DFT results

Task: estimate the PBE0 result for LiNaGeF₆ (P312).
Answer: volume 12 Å³ per atom

Q: What does PBE give for Ta₂SrBa₃O₉ (P-3m1) (ISPIN = 1)?
A: The volume is 16 Å³ per atom.
When Ta2SrBa3O9 (P63/mmc) is measured, the volume is 16.34 Å³/atom (diffraction).

Q: What does r2SCAN+U give for NaBeTiCl7 (C2/m)?
A: The volume is 32 Å³ per atom.

Task: estimate the r2SCAN+D4 result for GaSe₃S₃Cl₃ (P-1).
Answer: volume 28 Å³ per atom

Q: What does r²SCAN give for AgLi (Pmmn)?
A: The volume is 16 Å³ per atom.
Experimentally, AgLi (Pm-3m) has a volume of 15.90 Å³/atom (diffraction).

Q: What does r²SCAN give for GdLu2AlC (P4/mmm)?
A: The volume is 22 Å³ per atom.

Task: estimate the r²SCAN result for Rb2NiO3 (Cmcm).
Answer: volume 20 Å³ per atom

Task: estimate the r2SCAN+rVV10 result for ZrMnBe (Imma).
Answer: volume 15 Å³ per atom

Task: estimate the r²SCAN result for Pt₃Na₆H₁₀ (Fmmm).
Answer: volume 14 Å³ per atom

Task: estimate the r²SCAN result for LuSn2NbO6 (R3m).
Answer: volume 15 Å³ per atom

Q: What does rev-vdW-DF2 give for AcHBr₂ (P6₃/mmc)?
A: The volume is 28 Å³ per atom.

Q: What does r2SCAN+rVV10 give for AlGa₂Te₃ (C2/m)?
A: The volume is 31 Å³ per atom.

Task: estimate the r2SCAN+U result for Mo₃Mn₃O₈ (C2/m).
Answer: volume 12 Å³ per atom

Task: estimate the r²SCAN result for Hf5Pb (P-62m).
Answer: volume 22 Å³ per atom

Task: estimate the r2SCAN+D4 result for NH₃Br (Cm).
Answer: volume 17 Å³ per atom

Q: What does r2SCAN+D4 give for PBr₂Cl₁₁ (C2)?
A: The volume is 31 Å³ per atom.

Q: What does r2SCAN+rVV10 give for MoV₂O₈ (Pmmn)?
A: The volume is 13 Å³ per atom.
When MoV2O8 (Cmm2) is measured, the volume is 13.18 Å³/atom (diffraction).

Q: What does r²SCAN give for Ba₂Ge (Pnma)?
A: The volume is 39 Å³ per atom.
As measured, it has a volume of 38.42 Å³/atom (diffraction).

Q: What does r2SCAN+U give for Na2FeO3 (P-1)?
A: The volume is 11 Å³ per atom.

Task: estimate the r²SCAN result for Rh₄Hf₃Ge₄ (Immm).
Answer: volume 16 Å³ per atom

Q: What does PBE give for SiB₂O₅ (C2)?
A: The volume is 23 Å³ per atom.

Q: What does PBE give for TiPdF₈ (Imm2)?
A: The volume is 14 Å³ per atom.

Q: What does r²SCAN give for GaPt₂Li (Fm-3m)?
A: The volume is 14 Å³ per atom.

Task: estimate the r2SCAN+rVV10 result for BiAs₃Te₆ (R-3m).
Answer: volume 30 Å³ per atom